Calculations on the rhombohedral ordered In0.6Al0.4As0.2Sb0.8 (11-20) surface (R3m) (t_film = 4.4 Å) with PBEsol yield an ionization potential of 5.0 eV.
Calculations on the trigonal ordered In0.5Al0.5P0.5As0.5 (11-20) surface (P3m1) (t_film = 8.1 Å) with PBEsol yield a surface energy of 0.6 J/m².
With PBEsol, we obtain for the (110) surface of NiSi2 (Fm-3m) (7.6 Å film) a surface energy of 1.3 J/m².
Calculations on the trigonal ordered Cd0.5Zn0.5S (11-20) surface (P3m1) (t_film = 7.9 Å) with WC yield an electron affinity of 4.0 eV.
Calculations on orthorhombic ZnMg5O6 (Cmmm) with PBEsol yield a formation energy of -2.6 eV per atom.
Calculations on a neutral tin vacancy (V_{Sn}) in ilmenite SnCdO3 (R-3) (30-atom simulation cell, with respect to the elemental phases) with MACE-MPA-0 (machine-learned potential) yield a formation energy of 10.1 eV.
With PBE, we obtain for Fe7Co5NiPt (Amm2) (remark: doubtful: the cell and its end members may not have kept one structure) an energy of mixing from Fe7Co5Ni2 and Fe7Co5Pt2 in the Cmmm structure of 3.815 meV/atom.
Calculations on a sheet of monoclinic WSSe (Pm) (1-layer slab) with PBE+D3(BJ) yield a cleavage energy of 0.6 J/m².
Calculations on orthorhombic ordered W0.25Mo0.75S2 (Pmm2) with HSE06 yield a computed widest gap near the Fermi level of 1.352 eV and a computed gap between filled and empty levels of 1.352 eV.
With HSE03, we obtain for the neutral lithium self-interstitial (Li_{i}) in ferroelectric TaLiO3 (R3c) (40 atoms/cell) a computed widest gap near the Fermi level of 4.487 eV, a computed gap between filled and empty levels of 0.000 eV, a net spin moment of the cell of 1 μB and a largest spin moment on one atom of 0.098 μB. Experimentally, undoped TaLiO3 (R3c) has a band gap of 4.7 eV.
Calculations on wurtzite MgO (P63mc) with PBEsol yield a volume of 12 Å³ per atom. When MgO (Fm-3m) is measured, the volume is 9.33 Å³/atom (298 K, diffraction).
Calculations on the tetragonal PbAu2Ca2 (1 0 0) surface (P4/mbm) (t_film = 11.7 Å) with PBEsol+D3(BJ) (remark: doubtful: it includes the strain energy of another functional's geometry) yield a surface energy of 1.3 J/m².
With HSE06@PBE, we obtain for BaLa2ZrO6 (P21/c) a computed smallest direct gap of 4.029 eV.
Calculations on a substitutional boron impurity at the carbon site (B_{C}) (site 2 of 2) in orthorhombic Ta2HfC3 (Immm) (x_B = 6.67%) with PBEsol yield a density of states within about 0.4 eV of the Fermi level of 0.270 states/eV per atom.
Calculations on the orthorhombic ScGe (0 1 0) surface (Cmcm) (t_film = 5.1 Å) with LDA (remark: doubtful: it includes the strain energy of another functional's geometry) yield a surface energy of 1.2 J/m².
With revTPSS, we obtain for tetragonal VTiSr2O6 (P4/mmm) a density of states within about 0.4 eV of the Fermi level of 0.219 states/eV per atom and a spin polarisation near the Fermi level of 81.27 %.